First-principles data

With HSE06, we obtain for KBrF6 [R-3m, no. 166] a computed smallest direct gap of 5.285 eV.
With HSE06, we obtain for RbPtO6I [P312, no. 149] ((11-20)-plane biaxial strain: +1.6%, cell clamped out of plane) a computed smallest direct gap of 3.715 eV.
Calculations on KSnHI2 [P2_1/m, no. 11] with rVV10 yield a computed smallest direct gap of 2.182 eV.
With HSE06, we obtain for reidite (ZrSiO4) [I4_1/a, no. 88] (under an applied pressure of 10 GPa) a computed smallest direct gap of 6.197 eV.
Calculations on MgBiO3 [R3] with HSE06 yield a computed smallest direct gap of 2.632 eV.
With PBEsol, we obtain for RbNaI2O6 [Pm] a computed smallest direct gap of 2.136 eV.
Calculations on Ga5PAs4 [I-4m2] with r²SCAN+D4+SOC yield a computed smallest direct gap of 1.210 eV. Experiment gives Ga5PAs4 (alloy, F-43m) a band gap of 1.62 eV (300 K).
Calculations on Cu2CdO4 [I4_1/amd, no. 141] with B3LYP+SOC yield a computed smallest direct gap of 2.951 eV.
Calculations on VCoSi [F-43m, no. 216] with HSE06 yield a computed smallest direct gap of 2.001 eV, a shear modulus (Hill average) of 120.5 GPa, a Young's modulus (Hill average) of 305.6 GPa, an elastic constant C11 of 373.6 GPa, an elastic constant C12 of 142.5 GPa and an elastic constant C44 of 123.9 GPa.
With LDA, we obtain for BaSrO4 [Cmmm] (-0.5% biaxial strain in the (100) plane) a computed smallest direct gap of 2.212 eV.
Calculations on Cd2SrAs2 [P-3m1, no. 164] with HSE12 yield a computed smallest direct gap of 1.140 eV.
With r2SCAN, we obtain for Au2SbAsS4 [P1, no. 1] ((010) plane strained biaxially by -2%) a computed smallest direct gap of 1.729 eV.
With r²SCANh, we obtain for LiNbO2 [P6_3/mmc, no. 194] ((11-20) plane strained biaxially by +2.4%) a computed smallest direct gap of 2.152 eV.
Calculations on Sr3GeO5 [P-43m, no. 215] (under an applied pressure of 15 GPa) with M11-L yield a computed smallest direct gap of 3.103 eV.
Calculations on Zn2PtO4 [Cmmm] with HSE06 yield a computed smallest direct gap of 3.124 eV.
Calculations on NaYAs2O7 [C2, no. 5] (+1% [100] uniaxial strain) with HSE06 yield a computed smallest direct gap of 5.868 eV.